First-principles data

DFT-PBEsol gives the (001) surface plane of Ni₄LuAs₂ (No. 136) (7.4 Å slab) a γ_surf of 1.82 J/m². hybrid DFT (HSE06) gives the (112̄0) surface plane of VGaC₂ (No. 186) (8.3 Å slab) an EA of 3.80 eV. vdW-DF-C09 predicts that Sc3YGaN5 (Cmcm) (remark: doubtful: it includes the strain energy of another functional's geometry) has an enthalpy of mixing ΔH_mix from the I4/mmm end members Sc₃Ga₂N₅ and Sc₃Y₂N₅ of 54.25 meV atom⁻¹. DFT-PBEsol gives S incorporated on the N sublattice (S_{N}) (site 2 of 7) in Al₂Sc₂Y₃N₇ (No. 160) (1 out of 21) (remark: doubtful) a total magnetic moment per cell of 0.001 μ_B and a largest single-site spin moment (m_max) of 0.000 μ_B. WC gives the (010) surface plane of wolframite-type WZnO₄ (11.4 Å slab) an EA of 4.19 eV. SCAN gives the neutral H interstitial (Hᵢ) in Si₂CGe (No. 156) (supercell of 32 atoms) a DOS near E_F (about ±0.4 eV) of 0.130 states/eV per atom. DFT (LDA) predicts that RuCu (No. 123) (remark: doubtful: it includes the strain energy of another functional's geometry) has a ΔE_mix vs. Fm3̄m Cu and Fm3̄m Ru of 340.7 meV atom⁻¹. r²SCAN+rVV10 gives the neutral Ge vacancy (V_{Ge}) (site 2 of 2) in GeSi₂C₂Sn (No. 156) (supercell of 48 atoms) a DOS near E_F (about ±0.4 eV) of 0.077 states/eV per atom. DFT-PBE gives a neutral Cd vacancy in spinel CdIn2O4 (Fd-3m) (28-atom cell) a calculated largest E_g near the Fermi energy of 0.860 eV and a calculated highest occupied to lowest unoccupied eigenvalue gap of 0.058 eV. PBEsol+SOC gives a (100) film of Au5Ag (about 14 Å thick ({111} on the underlying cubic axes), with Pt for the outermost Au) a work function φ of 5.69 eV. DFT-PBE predicts that the (11-20) surface of GeSi3C3Sn (P3m1) (8.4 Å film) has an average nearest-neighbor distance of 1.953 Å, an extent of the slab's atomic coordinates along the surface normal of 8.445 Å and a closest atom–atom distance of 1.768 Å. DFT-PBEsol gives Pb substituting for Al (site 2 of 3) in GaAl3O6 (R3) (1 in 12) a cell length a of 4.914 Å, a lattice constant c of 13.29 Å, a ⟨d⟩ from the doped site to its 6 NNs of 2.249 Å and a relative change in mean atomic volume of 4.695 %. MS2 gives the (010) surface plane of Si₂GeN₄ (No. 11) (7.5 Å slab) an ionization potential of 5.95 eV. DFT (LDA) gives a free-standing 2D crystal of MoZrSe₂Te₂ (No. 6) (2 monolayers) a work function φ of 5.06 eV. PBE+D3(BJ) predicts that ε-GaTe has an atomic volume of 29.9 A^3/atom. In the lab, GaTe (C2/m) shows a volume of 29.94 Å³/atom (diffraction). DFT-PBEsol predicts that AlGaN₂ (No. 8) has a cell length a of 11.55 Å, a lattice parameter b of 3.148 Å and a lattice constant c of 7.458 Å.